First-principles data

1. Sc₅TiAs₆ (C2/m): r²SCAN unit cell dimension a 6.635 Å, b lattice parameter 11.49 Å, c 6.636 Å
2. TiO (P-62m): r²SCAN unit cell dimension a 4.978 Å, c 2.867 Å; vs measured: a = 4.994, c = 2.877 Å (single crystal, X-ray diffraction)
3. PtPd₄InGe (P4/mmm), Co_Pt, 1 in every 4 substituted: r²SCAN unit cell dimension a 4.024 Å, c 6.959 Å, average of the 12 shortest interatomic distances from the doping site 2.823 Å, relative change in mean atomic volume -0.415 %
4. Ga₃BP₄ (P4̄m2), Zn_Ga (site 2 of 2), 1 in every 12 substituted: r²SCAN unit cell dimension a 3.647 Å, c 10.74 Å, average of the 4 shortest interatomic distances from the doping site 2.313 Å, relative change in mean atomic volume -0.446 %
5. Lu₃NiGa₂Ge₃ (P6̄2m): r²SCAN unit cell dimension a 6.873 Å, c 4.038 Å, mass per unit volume 9.457 g/cm3, mean nearest-neighbour distance 2.648 Å, average bond length from Ge to its 12 closest atoms 2.934 Å
6. SrHfB2C2 (P-3m1): r²SCAN unit cell dimension a 2.965 Å, c 8.202 Å
7. Ga2Te5 (I4/m): r²SCAN unit cell dimension a 8.147 Å, c 6.921 Å; vs measured: a = 7.913, c = 6.848 Å (tetragonal)
8. Ra2ScPtO6 (Fm-3m), Ni substituting for Pt, 1 in 4: r²SCAN unit cell dimension a 8.224 Å, average of the 6 shortest interatomic distances from the doping site 1.963 Å, relative change in mean atomic volume -1.297 %
9. 2H-tantalum disulphide (P6₃/mmc), Pb_Ta, 1 in every 8 substituted: r²SCAN+D3(BJ) unit cell dimension a 3.389 Å, c 12.14 Å, average of the 6 shortest interatomic distances from the doping site 2.677 Å, relative change in mean atomic volume 4.601 %
10. V₁₅Mn (Cmmm): r²SCAN unit cell dimension a 5.926 Å, b lattice parameter 8.385 Å, c 8.389 Å
11. Hf5Te4 (I4/m), Mo substituting for Hf (12-fold site), 6.67% Mo: r²SCAN unit cell dimension a 10.61 Å, c 3.830 Å, average of the 12 shortest interatomic distances from the doping site 3.041 Å, relative change in mean atomic volume -1.110 %
12. Zr₄NbN₄ (I4/m): r²SCAN unit cell dimension a 7.113 Å, c 4.628 Å
13. TaWMo₄P₆ (P1): r²SCAN unit cell dimension a 5.627 Å, b lattice parameter 5.627 Å, c 7.187 Å
14. Pb8STe7 (P-1): r²SCAN unit cell dimension a 4.573 Å, b lattice parameter 7.914 Å, c 15.82 Å
15. Pd₄Ge (Cmmm): r²SCAN unit cell dimension a 4.021 Å, b lattice parameter 9.996 Å, c 3.930 Å, mass per unit volume 10.48 g/cm3, mean nearest-neighbour distance 2.478 Å, shortest nearest-neighbor distance 2.468 Å
16. Ca₂Au₃Ga₄Al (C222), In_Ga (site 2 of 3), 1 in every 12 substituted: r²SCAN unit cell dimension a 5.899 Å, b lattice parameter 5.908 Å, c 11.54 Å, average of the 8 shortest interatomic distances from the doping site 2.865 Å, relative change in mean atomic volume 1.340 %
17. PbCuAsF (P4/nmm): r²SCAN unit cell dimension a 3.914 Å, c 9.416 Å, mass per unit volume 8.394 g/cm3, mean nearest-neighbour distance 2.486 Å, average bond length from Pb to its 4 closest atoms 2.520 Å
18. potassium tetraoxoruthenate(VII) (KRuO₄) (I4₁/a), Cs_K, 1 in every 4 substituted: r²SCAN unit cell dimension a 5.759 Å, c 12.94 Å, average of the 8 shortest interatomic distances from the doping site 2.997 Å, relative change in mean atomic volume 6.804 %
19. CuInTe2 (I-42d), Mo substituting for Cu, 1 in 8: r²SCAN unit cell dimension a 6.279 Å, c 12.52 Å, average of the 4 shortest interatomic distances from the doping site 2.609 Å, relative change in mean atomic volume 1.842 %
20. tungstia (WO₃) (P4/nmm): r²SCAN unit cell dimension a 5.327 Å, c 3.950 Å, mass per unit volume 6.869 g/cm3, average bond length from W to its 6 closest atoms 1.926 Å; vs measured: a = 5.25, c = 3.915 Å (tetragonal, above 700 °C); WO3 (monoclinic, P21/c): density = 7.2 g/cm³
21. Ru₄Ir (P6̄m2), Pd_Ru (site 1 of 5), x_Pd = 12.5%: r²SCAN unit cell dimension a 2.718 Å, c 21.63 Å, average of the 12 shortest interatomic distances from the doping site 2.747 Å, relative change in mean atomic volume 1.032 %
22. GaAsS3Se (P1): r²SCAN unit cell dimension a 5.671 Å, b lattice parameter 5.779 Å, c 6.076 Å
23. zirconium monosulfide (ZrS) (I4₁md), W_Zr, 1 in every 18 substituted: r²SCAN unit cell dimension a 3.435 Å, c 11.96 Å, average of the 6 shortest interatomic distances from the doping site 2.576 Å, relative change in mean atomic volume -1.355 %
24. Ca₃As₂P (P6̄2m): r²SCAN unit cell dimension a 7.777 Å, c 5.858 Å